First-principles data

Task: estimate the DFT-PBE result for wurtzite GaAs in P63mc (-1.2% biaxial strain in the (0001) plane).
Answer: volume 23 Å³/atom
Experimentally, unstrained GaAs (F-43m) has a volume of 22.59 Å³/atom (diffraction).

Q: What does DFT (LDA) give for NiRh2O4 in Fd-3m, No. 227 (remark: not the ground state)?
A: The density of states within about 0.4 eV of the Fermi level is 0.771 states/eV per atom and the largest spin moment on one atom is 1.198 μB.

Task: estimate the PBE+U result for Sr3Ni2O5F2 in I4/mmm, No. 139.
Answer: lattice constant a 3.839 Å and lattice constant c 21.91 Å

Q: What does DFT (r2SCAN) give for ordered Ga0.2Al0.8P in Imm2, No. 44 (ε_[010] = +1%, uniaxial)?
A: The longest distance from Ga to its first shell of neighbours is 2.376 Å.

Q: What does DFT-PBEsol give for Ba2FeTaO6 in P4/mmm, No. 123 (at p = 12 GPa)?
A: The change in volume is -7.517 %.

Q: What does DFT (LDA) give for ordered Mg0.5Zn0.5O in P-4m2, No. 115 (shear strain of +5.4% between the [100] and [001] directions)?
A: The mean distance to the nearest neighbour is 1.946 Å, the shortest distance from O to its first shell of neighbours is 1.940 Å and the longest distance from O to its first shell of neighbours is 1.962 Å.

Q: What does DFT-PBEsol give for Sr3LaTa3O12 in R3m, No. 160?
A: The lattice constant a is 5.620 Å, the lattice constant c is 27.06 Å, the density is 7.649 g/cm³ and the mean distance to the nearest neighbour is 2.058 Å.

Q: What does DFT-PBE give for zinc-blende AlP (ε_[110] = +1.2%, uniaxial) (remark: without LO-TO splitting)?
A: The top optical phonon is 428 cm-1.
When unstrained AlP (zincblende, F-43m) is measured, the zone-centre TO phonon is 54.5 meV.

Task: estimate the SCAN result for cubic NbC.
Answer: density of states within about 0.2 eV of the Fermi level 0.358 states/eV per atom and mean Fermi velocity 8.341 10⁵ m/s

Q: What does DFT-PBEsol give for CeCuBi in F-43m, No. 216 (remark: doubtful)?
A: The energy of formation is -0.3 eV/atom.

Q: What does DFT-PBEsol give for a two-dimensional (2D) nanosheet of BiSbTe3 (under an in-plane biaxial strain of +0.8%)?
A: The mean distance to the nearest neighbour is 3.041 Å, the height between the outermost atoms is 7.362 Å, the shortest distance from Bi to its first shell of neighbours is 3.039 Å and the longest distance from Bi to its first shell of neighbours is 3.224 Å.

Q: What does PET-OMat-S (machine-learned potential) give for MoCo in P4/mmm, No. 123?
A: The volume is 13 Å³/atom.

Task: estimate the DFT (LDA) result for rutile GeO2.
Answer: shear modulus (Hill average) 136.8 GPa, Young's modulus (Hill average) 349.1 GPa, elastic constant C11 323.2 GPa, elastic constant C12 211.8 GPa, elastic constant C13 187.8 GPa and elastic constant C33 574.4 GPa
In the lab, it shows a shear modulus of 150 GPa (tetragonal), a Young's modulus of 378 GPa (tetragonal), a C11 of 337.2 GPa (single crystal, ultrasonics), a C12 of 188.2 GPa (single crystal, ultrasonics), a C13 of 187.4 GPa (single crystal, ultrasonics) and a C33 of 599.4 GPa (single crystal, ultrasonics).

Task: estimate the DFT-PBEsol result for AgTaO3 in R-3c, No. 167 (ε = +1.5% along [0001], all other strain components zero) (remark: without LO-TO splitting).
Answer: top optical phonon 888 cm-1

Task: estimate the DFT-PBEsol result for W3VS5Se3 in P3m1, No. 156 ((0001) plane strained biaxially by +3%, remaining dimensions unchanged).
Answer: computed band gap 0.0 eV

Q: What does PET-MAD-S 1.6 (machine-learned potential) give for Ti8N5 in P-4m2, No. 115 (-1.5% (100) biaxial strain)?
A: The volume is 11 Å³/atom.